compound, space group, case, method, cell volume per atom [Å3/atom], measured
cubic NbO₃Tl, Fd3̄m, -, r2SCAN+rVV10, 15, -
orthorhombic B₄LaOs₄Y, F222, -, r²SCAN, 15, -
half-Heusler InLiSn, F4̄3m, -, r2SCAN+rVV10, 25, volume 24.80 Å³/atom (diffraction)
triclinic AlCrO₆ScTi, P1, -, r2SCAN+U, 10, -
rhombohedral As₃Gd₄NaS₂, R3̄m, -, r2SCAN+rVV10, 24, -
monoclinic CuF₆MgNa₂, P2₁/c, -, r²SCAN, 11, -
tetragonal CsFe₃O₄, P4̄2c, -, r2SCAN+U, 21, -
cubic IrNaSe₂, Fd3̄m, -, r²SCAN, 20, -
La2Fe2Co12Pt3, R3m, -, r²SCAN, 14, -
triclinic Br₄NbSe₄Si, P1, ISPIN = 1, r2SCAN+rVV10, 30, -
orthorhombic F₁₇K₅O₄V₁₀, Cmm2, -, r2SCAN+U, 13, -
beta-O₇V₂Zn₂, -, -, r²SCAN, 12, volume 12.71 Å³/atom (diffraction)
PbCl2-type BaBrCl, -, -, r2SCAN+rVV10, 31, -
tetragonal F₅Fe₂K, I4/mmm, -, r2SCAN+U, 19, -
orthorhombic LaZn₄, Cmcm, -, r²SCAN, 19, "volume 20.01 Å³/atom (296 K, diffraction)"
PrAlSi, I41md, -, GGA-PBE, 22, -
monoclinic AgAsP₂S₆, Pc, -, r²SCAN, 24, -
monoclinic AgBrHgO, P2₁/c, -, r2SCAN+rVV10, 21, -
monoclinic Cl₃Y₂, C2/m, -, r2SCAN+rVV10, 26, -
trigonal Fe₂O₈Si₂Sr, P3̄, -, r2SCAN+U, 15, -
cubic AlNb₆Sn, Pm3̄, -, r²SCAN, 18, -
Cu2ThN2, I41/amd, no spin, r2SCAN+rVV10, 14, -
LBO (B₃LiO₅), -, -, r²SCAN, 9, "volume 8.91 Å³/atom (273 K, diffraction)"
triclinic Fe₂(SO₄)₂(OH)·H₂O, P1, -, r2SCAN+U, 10, -
O3-LiO₂V, -, -, r2SCANh, 9, -
monoclinic CuLi₂Ni₂O₅, Cm, -, r²SCAN, 8, -
hexagonal BaGa₃Pt₂, P6/mmm, -, r²SCAN, 20, -
Rb2ZrSe3, Cmc21, -, GGA-PBE, 36, -
tetragonal AlCl₆Fr₃, P4₂/m, -, r2SCAN+rVV10, 32, -
monoclinic H₃O₇PU, P2₁, -, r2SCAN+rVV10, 12, -
orthorhombic CsS₄SiY, P2₁2₁2₁, -, HSEsol, 26, -
hexagonal Cl₉Cu₂NaW₂, P6̄, -, r²SCAN, 23, -